DFT results

[PET-OMat-S (machine-learned potential)] c-Si: V/N = 20.4 Å³ per atom; vs expt.: volume 20.02 Å³/atom (298 K, diffraction)
[GGA-PBE] rock salt SbY: V/N = 29.9 Å³ per atom; vs expt.: volume 29.28 Å³/atom (diffraction)
[PET-OMAD-S+D3(BJ) (machine-learned potential)] ordered Ba0.5Sr0.5TiO3 (Fm-3m): V/N = 11.9 Å³ per atom
[GGA-PBE] GeHgSe2 (Pmn21) (remark: doubtful: it relaxed to a cell whose proportions differ from the given one's by over 8%): V/N = 26.7 Å³ per atom
[SevenNet-0 (machine-learned potential)] Na3CoF6 (Fm-3m): V/N = 13.1 Å³ per atom
[PBE+D3(BJ)] InS (C2/m): V/N = 22.9 Å³ per atom; vs expt.: InS (Pnnm): volume 23.29 Å³/atom (diffraction)
[PET-OMAD-S (machine-learned potential)] SnSi5C6 (Cm): V/N = 11.2 Å³ per atom
[rev-vdW-DF2] Sn2CuO3 (P4/nmm): V/N = 16.8 Å³ per atom